{"formula": "Sr3Al3N5(1 0 -1) surface", "sg": "P-1", "xc": "r2SCAN+rVV10", "E_surf [J/m²]": 1.11}
{"formula": "Cu4SiP8", "sg": "I41/a", "xc": "DFT-PBEsol", "mean specific surface energy of the Wulff polyhedron [J/m²]": 0.90, "proportion of the equilibrium particle surface occupied by the dominant facet type [%]": 36, "flatness of the minimum-surface-energy crystal shape": 1.05, "Wulff shape elongation": 1, "sphericity of the Wulff shape": 0.955, "formation energy at a particle size of 5 nm [eV per atom]": -0.058}
{"formula": "CdTe2", "sg": "Pa-3", "xc": "DFT-HSE06", "theoretical smallest valence-to-conduction band separation at the same k-point [eV]": 1.30, "theoretical band gap with SOC [eV]": 0.98, "measured": "CdTe2 (Pa-3): band gap 1.08 eV (film, indirect gap)"}
{"formula": "CdGaSbTe", "sg": "R3m", "case": "(01-18) surface", "xc": "DFT-r2SCAN", "E_surf [J/m²]": 0.37}
{"formula": "In2Mo3O12", "sg": "Pbcn", "case": "Sc in an interstitial position", "xc": "DFT-r2SCAN", "remark": "with one In atom pushed out of its site, with the framework broken", "single-atom scandium binding energy in the host [eV]": 3.94}
{"formula": "Cu2Ga2TeSe3", "sg": "C2", "xc": "DFT-HSE06", "formation energy from the elements [eV per atom]": -0.57}
{"formula": "Cs2Pd3Se4", "sg": "Fmmm", "xc": "DFT-HSE06", "theoretical band gap [eV]": 1.83}
{"formula": "rock-salt BaO", "sg": "Fm-3m", "xc": "HSEsol", "formation energy from the elements [eV per atom]": -2.64, "measured": "formation enthalpy -553.5 kJ/mol"}
{"formula": "Y2Co3Ru3B4(10-10) surface", "sg": "P6/mmm", "case": "sites: 1", "xc": "RPA, on RPBE's structures", "H adsorption energy (RPA) [eV]": -1.02}
{"formula": "gamma′-Ni3Al", "sg": "Pm-3m", "case": "(111) surface", "xc": "RPBE", "remark": "on (111), C next to Ni, O to Al and Ni", "dissociative adsorption barrier of gas-phase CO2 (RPBE) [eV]": 0.701, "DFT-RPBE energy of side-by-side CO2 dissociation products [eV]": -0.36, "CO2 dissociation TS energy (RPBE) [eV]": 0.70}
{"formula": "CoTi2Se4", "sg": "C2/m", "xc": "DFT-r2SCAN", "calculated density [g/cm3]": 5.88, "energy above the lowest-energy combination of other phases [meV/atom]": 25, "cohesive energy (E_coh) [eV per atom]": 4.55, "electronic density of states at the Fermi level N(E_F) [per eV per atom]": 0.46}
{"formula": "NaAgGe", "sg": "Pnma", "xc": "DFT-r2SCAN", "mean atomic volume [Å³ per atom]": 20.6}
{"formula": "UCuSb2", "sg": "P21/m", "xc": "DFT-r2SCAN", "calculated density [g/cm3]": 9.68, "energy above the lowest-energy combination of other phases [meV/atom]": 3, "cohesive energy (E_coh) [eV per atom]": 4.08, "electronic density of states at the Fermi level N(E_F) [per eV per atom]": 0.42}
{"formula": "Zr4GaN2", "sg": "P63/mmc", "xc": "DFT-PBEsol", "mean atomic volume [Å³ per atom]": 15.9}
{"formula": "TbTi2Ga4", "sg": "I4/mmm", "xc": "DFT-r2SCAN", "remark": "4f moments left out", "maximum on-site magnetic moment [μ_B]": 0.77, "spontaneous magnetization [T]": 0.00, "abs((N_↑ − N_↓)/(N_↑ + N_↓)) at E_F [%]": 0.00, "lowest energy among non-FM spin configurations, referenced to FM [meV per magnetic atom]": -13}
{"formula": "Ca3Cu2Ge3O12", "sg": "Ia-3d", "xc": "r2SCAN+rVV10", "theoretical smallest valence-to-conduction band separation at the same k-point [eV]": 1.45}
{"formula": "Zr3NiP2", "sg": "Pnma", "xc": "DFT-r2SCAN", "electronic density of states at the Fermi level N(E_F) [per eV per atom]": 0.55}
{"formula": "Li3VO4(0 1 0) surface", "sg": "Pmn21", "xc": "r2SCAN+rVV10", "semilocal EA [eV]": 2.29, "ionization potential (semilocal DFT) [eV]": 6.74}
{"formula": "Sc2SiSe", "sg": "I41/amd", "case": "neutral Sc vacancy, Sc-rich", "xc": "DFT-r2SCAN", "formation energy [eV]": 4.49}
{"formula": "Pt7In3", "sg": "C2/m", "xc": "DFT-r2SCAN", "K_0 [GPa]": 203}
{"formula": "orthorhombic Pt3Si", "xc": "DFT-PBEsol", "mean atomic volume [Å³ per atom]": 14.6}
{"formula": "Ruddlesden–Popper Sr3Ru2O7", "sg": "I4/mmm", "xc": "DFT-r2SCAN", "Wulff shape elongation": 1, "flatness of the minimum-surface-energy crystal shape": 1.36, "proportion of the equilibrium particle surface occupied by the dominant facet type [%]": 40, "mean specific surface energy of the Wulff polyhedron [J/m²]": 0.981, "formation energy at a particle size of 5 nm [eV per atom]": -2.117, "sphericity of the Wulff shape": 0.88}
{"formula": "Ba4Zr3TiO12", "sg": "P4/mmm", "xc": "DFT-HSE06", "mean atomic volume [Å³ per atom]": 14.2}
{"formula": "Ag2HgGeTe2Se2(1 0 0) surface", "sg": "C2", "xc": "DFT-r2SCAN", "remark": "on (100), next to Ag and Se", "kinetic barrier to dissociative adsorption of H2 gas with the r2SCAN meta-GGA [eV]": 1.568, "energy of dissociatively adsorbed H2 with adjacent fragments, using the r²SCAN functional [eV]": 1.45, "H2 dissociation TS energy (r2SCAN) [eV]": 1.57}
{"formula": "NaMg3Ga8(0001) surface", "sg": "P3m1", "xc": "RPBE", "remark": "relaxed again to a volume 10% larger than its try's", "RPBE ΔE_ads(*H) [eV]": 0.18}
{"formula": "BeAl2SiN4", "sg": "Pc", "xc": "the study of doping limits (r2SCAN+rVV10, against HSE06's band edges)", "p-type pinning energy relative to the VBM [eV]": 2.23, "depth of the n-type pinning level below the bottom of the conduction band [eV]": 2.00, "max(n-type doping limit below CBM, p-type doping limit above VBM) [eV]": 2.23}
{"formula": "RbSnIO6(0001) surface", "sg": "P6322", "xc": "DFT-r2SCAN", "ionization potential [eV]": 5.32}
{"formula": "CdGa4P4S", "sg": "R3m", "xc": "DFT-r2SCAN", "mean atomic volume [Å³ per atom]": 21.1}
{"formula": "Ba2TiO4", "sg": "P21/c", "xc": "DFT-PBEsol", "shear modulus of elasticity [GPa]": 31, "modulus of elasticity in tension [GPa]": 82}
{"formula": "Ge2IrSi21O48", "sg": "C2", "case": "(11-1) surface", "xc": "DFT-r2SCAN", "E_surf [J/m²]": 1.45}
{"formula": "KBiClF3", "sg": "Pbca", "xc": "DFT-r2SCAN", "magnetic moment per atom [μ_B/atom]": 0.00}
{"formula": "one-dimensional long-period superstructure PdCu3", "sg": "P4/mmm", "case": "(103) surface", "xc": "DFT-r2SCAN", "E_surf [J/m²]": 1.89}